ordered CdS0.25Se0.25Te0.5 in Pm, uniaxially strained by +1% along [010] | Stillinger-Weber (force field) | volume 30.1 Å³ per atom
Ag2In2TeSe3 in Fmm2 | MACE-MPA-0 (machine-learned potential) | shear modulus (Hill average) 11.40 GPa | Young's modulus (Hill average) 31.16 GPa | Poisson's ratio (Hill average) 0.367 | longitudinal speed of sound in a polycrystal 3.138 km/s | transverse speed of sound in a polycrystal 1.439 km/s | elastic Debye temperature 154.5 K
Al5BN6 in P3m1, pressurized to 2.5 GPa | MACE-MPA-0 (machine-learned potential) | volume 9.8 Å³ per atom
In3GaAlP5 in R3m | PBE0 | theoretical smallest direct gap 2.297 eV
intermetallic MgAl4 in I4/mmm | MACE-MPA-0 (machine-learned potential) | formation energy 0.01 eV per atom
Eu3In2O5F2 in I4/mmm | DFT (PBEsol) | magnetic moment 1.73 μB per atom
intermetallic DyIrCo2 in R-3m | DFT (PBE) | formation energy -0.31 eV per atom
fcc copper | r2SCAN meta-GGA | volume 11.5 Å³ per atom; vs experiment: volume = 11.60 Å³/atom (diffraction)
Hf2N2S in P63/mmc, biaxial ε∥ = -4.5%, (0001) plane | PET-OMat-S (machine-learned potential) | energy relative to the unstrained cell 77.58 meV/atom | mean in-plane stress, positive in tension -20.22 GPa
tetragonal molybdenum dioxide | DFT (PBEsol) (remark: doubtful: the cells may be in different spin or electronic states, so their differences needn't come from the stated change) | lattice constant a 4.617 Å | lattice constant c 3.157 Å; vs experiment: a = 4.847, c = 2.814 Å (diffraction)
CsS2O6 in R-3m | r2SCAN+D4 | elastic Debye temperature 649.5 K
titanium vanadium carbide TiVC2 in R-3m, strained +1.12% in shear between [1-100] and [0001] | DFT (PBE) | theoretical band gap 0.00 eV
WMoSe4 in P3m1 | r2SCAN+rVV10 | volume 20.3 Å³ per atom
ordered NiGe0.25Si0.75 in R3, biaxial ε∥ = -0.5%, (0001) plane | r2SCAN meta-GGA | density of states within about 0.2 eV of the Fermi level 0.333 states/eV per atom
SnSe2 in P42/mnm | DFT (PBEsol) | volume 27.4 Å³ per atom; vs experiment: SnSe2 (P-3m1): volume = 25.73 Å³/atom (diffraction)
ordered BaHf0.5Zr0.5O3 in Fm-3m | DFT (PBE) | electron effective mass 0.49 electron masses
ordered SrZr0.5Ti0.5O3 in P4/mmm, P4/mmm ordering, 33% unlike pairs | DFT (PBEsol) | density 5.257 g/cm³ | mean distance to the nearest neighbour 2.129 Å
HfTi5C3N3 in Cm, biaxial ε∥ = +2.4%, (100) plane | DFT (PBEsol) | volume 10.4 Å³ per atom
magnesium lead oxide MgPb3O4 in I4mm, biaxial ε∥ = +0.75%, (001) plane | rev-vdW-DF2 | electron effective mass 0.48 electron masses
ordered MgSn0.5Ge0.5O3 in R3 | LAK (remark: doubtful) | hole mass (harmonic mean over directions) 1.978 m_e
barium bismuth tantalum oxide Ba2BiTaO6 in Fm-3m | r2SCAN meta-GGA | formation energy -2.73 eV per atom
Sr2TiPbO6 in Fm-3m | r2SCAN0 | theoretical band gap 4.15 eV
SnGeSiN4 in Pm, +2% biaxial strain in the (001) plane | PET-OMAD-S (machine-learned potential) | volume 13.3 Å³ per atom
ordered CdPbS1.5Se0.5 in P3m1 | DFT (PBEsol) | theoretical band gap 1.16 eV
yttrium scandium nitride YSc7N8 in P2/m, biaxial ε∥ = -4.5%, (001) plane | DFT (PBEsol) | longest distance from Y to its first shell of neighbours 2.285 Å | strain normal to the (001) plane 2.151 %
WPF in P-6m2, pressurized to 3 GPa | PBE+D3(BJ) | change in volume -4.314 %
lithium titanium telluride LiTi2Te4 in Fd-3m | DFT (PBEsol) | density 5.529 g/cm³ | mean distance to the nearest neighbour 2.638 Å | lattice constant a 11.38 Å | mean distance from the Te site to its 4 nearest neighbours 2.729 Å
lead zinc sulfide PbZnS2 in R-3m | DFT (PBE) | formation energy -0.46 eV per atom
ordered Cd0.2Zn0.8Se in R3m, biaxial ε∥ = -1.5%, (0001) plane | DFT (PBEsol) | lattice constant a 3.981 Å | lattice constant c 50.38 Å | density 5.540 g/cm³ | mean distance to the nearest neighbour 2.448 Å | shortest distance from Se to its first shell of neighbours 2.427 Å | longest distance from Se to its first shell of neighbours 2.613 Å
ZrGeO4 in I-4m2, +4.5% biaxial strain in the (110) plane, other dimensions held | DFT-LDA (remark: without LO-TO splitting) | highest zone-center phonon 650 cm⁻¹; vs experiment: unstrained ZrGeO4 (I41/a): highest zone-centre phonon = 802 cm⁻¹ (powder, Raman spectroscopy)
PtSTe in Cm | WC | density of states within about 0.4 eV of the Fermi level 0.285 states/eV per atom
ordered Hf0.25Ti0.75O2 in C2/m | GLLB-SC | hole mass (harmonic mean over directions) 2.408 m_e